- Mg2Zn7V6O24 [I-4], temperature: 300: Boltzmann equation in PET-MAD, on a structure that the potential relaxed and DFT didn't share of the lattice thermal conductivity that is tunnelling between modes at 300 K by the Boltzmann equation in a learned potential 45.16 %, share of the heat-carrying phonons' scattering that is by four-phonon collisions at 300 K by the Boltzmann equation in a learned potential 9.7 %, free path beyond which half of the heat is carried at 300 K by the Boltzmann equation in a learned potential 17.0 nm, lattice thermal conductivity along a at 300 K by the Boltzmann equation in a learned potential 1.77 W/(m K), lattice thermal conductivity along b at 300 K by the Boltzmann equation in a learned potential 1.77 W/(m K), lattice thermal conductivity along c at 300 K by the Boltzmann equation in a learned potential 1.16 W/(m K)
- AgZn2GaSe4 [Pc, No. 7]: DD-RSH-CAM with spin-orbit coupling calculated excess of the least direct gap over the band gap by DD-RSH-CAM 0.00 eV
- ordered CdTe0.875Se0.125 [F-43m, No. 216]: r2SCAN electron-phonon coupling λ with 0.05 holes per atom in r2SCAN 0.17, logarithmic mean energy of the phonons that couple with 0.05 holes per atom in r2SCAN 6.3 meV, superconducting temperature by anisotropic theory with 0.05 holes per atom in r2SCAN 0.0 K, superconducting temperature with 0.05 holes per atom in r2SCAN 0.0 K
- GeSiB2As4O13 [P21, No. 4], (010) face: r2SCAN (remark: may be polar) surface energy 0.69 J/m2
- GeCl3 [R-3c]: r2SCAN, from the Fermi surface mean plasma frequency 2.42 eV
- alpha-PbO2-type iridium oxide: PBEsol resistivity at 300 K of a square wire 8 nm wide, with spin-orbit coupling 45.7 μΩ cm
- LaGaO [Cmcm], (171) surface: r2SCAN surface energy 0.81 J/m2
- Li2CoFeO4 [R-3m, No. 166], wavelength: 193: HSE06 refractive index at 193 nm on HSE06's bands 2.12, birefringence at 193 nm on HSE06's bands 0.009
- Mg3Al4C4S [P63/mmc, No. 194]: HSE06 calculated least direct gap 2.61 eV
- Ga2AlN3 [Cmc21, No. 36]: r2SCAN magnetic moment 0.00 μB/atom
- Bi2FeGaO6 [Pc, No. 7]: r2SCAN+U (remark: without LO-TO splitting) highest zone-center phonon 674 cm-1
- V3AlB8 [P-6m2, No. 187]: r2SCAN volume 8.4 Å³/atom
- Ac2Cd3Al5 [P-4m2, No. 115]: r2SCAN magnetic moment 0.00 μB/atom
- SrMg2As2 [P-3m1, No. 164]: r2SCAN+rVV10 magnetic moment 0.00 μB/atom
- CsKNaAlH2F4 [I-4m2, No. 119], (101) face: r2SCAN+rVV10 surface energy 0.51 J/m2
- ordered Ga0.2Al0.8As [P3m1, No. 156], temperature: 300: Boltzmann equation in r2SCAN+rVV10 mean lattice thermal conductivity in r2SCAN with dispersion forces at 300 K 45.8 W/(m K), lattice thermal conductivity in its worst direction at 300 K by the Boltzmann equation in r2SCAN 29.50 W/(m K), ratio of the best direction's lattice thermal conductivity to the worst's at 300 K by the Boltzmann equation in r2SCAN 1.83, mean width of the phonons, as a share of their frequency, at 300 K by the Boltzmann equation in r2SCAN 0.29 %, share of the lattice thermal conductivity that is tunnelling between modes at 300 K by the Boltzmann equation in r2SCAN 0.17 %
- SrRhIrP2 [P3221, No. 154]: r2SCAN shear modulus 57 GPa, Young's modulus 151 GPa
- CAsOF7 [Cm, No. 8]: r2SCAN+D4 density 2.98 g/cm³, energy above competing phases 23 meV/atom
- Pr2O2S [P63/mmc]: r2SCAN+rVV10 formation energy -3.35 eV/atom [measured: Pr2O2S (P-3m1): formation enthalpy -1743 kJ/mol (powder, average of compiled experimental values)]
- Y3C2 [R-3m, No. 166]: r2SCAN density 4.49 g/cm³, energy above competing phases 17 meV/atom, cohesive energy 5.94 eV/atom, states at Fermi level 0.26 per eV per atom
- ZnSc8Ti9N18 [C2/m, No. 12], (100) face: r2SCAN surface energy 1.37 J/m2
- ScGeAsO6 [P312, No. 149]: r2SCAN density 5.18 g/cm³, energy above competing phases 21 meV/atom, cohesive energy 5.32 eV/atom
- AlTi4Si2N8 [P63mc, No. 186]: r2SCAN contrast of the reflectance between polarisations at 555 nm 1 points
- Cs3AsTe3 [P213, No. 198]: HSE06 calculated least direct gap 2.23 eV
- V2CrGa [F-43m]: r2SCAN bulk modulus 120 GPa
- PbPt4Rh3O8 [R-3m, No. 166]: r2SCAN density 11.56 g/cm³, energy above competing phases 167 meV/atom, cohesive energy 4.65 eV/atom, states at Fermi level 0.22 per eV per atom
- P4Se3 (tetraphosphorus triselenide) [Pnma, No. 62]: r2SCAN+rVV10 bulk modulus 9 GPa
- Cu3O4 [P21/c, No. 14], temperature: 300: Boltzmann equation in PET-MAD, on a structure that the potential relaxed and DFT didn't mean lattice thermal conductivity at 300 K by the Boltzmann equation in a learned potential 48.61 W/(m K), lattice thermal conductivity in its best direction at 300 K by the Boltzmann equation in a learned potential 81.08 W/(m K), lattice thermal conductivity in its worst direction at 300 K by the Boltzmann equation in a learned potential 32.28 W/(m K), ratio of the best direction's lattice thermal conductivity to the worst's at 300 K by the Boltzmann equation in a learned potential 2.51, mean lattice thermal conductivity with one isotope of each element at 300 K by the Boltzmann equation in a learned potential 50.84 W/(m K), mean width of the phonons, as a share of their frequency, at 300 K by the Boltzmann equation in a learned potential 0.47 %
- W2RhPt3 [Pmn21, No. 31]: the bands' velocities (r2SCAN, with PBEsol's spin-orbit correction) plasma energy in r2SCAN, with any correction for spin-orbit coupling 3.50 eV
- GdAu3O6 [I41/a, No. 88]: r2SCAN (remark: the magnetic order is undecided) magnetic moment 0.70 μB/atom
- CuMg3O4 [I4/mcm, No. 140]: r2SCAN+U largest atomic moment 0.62 μB, magnetisation 0.00 T, lead of parallel spins over the best other order -88 meV per magnetic atom
- Sr3(BO3)P [P63/mmc, No. 194], (11-20) face: r2SCAN ionization potential 3.31 eV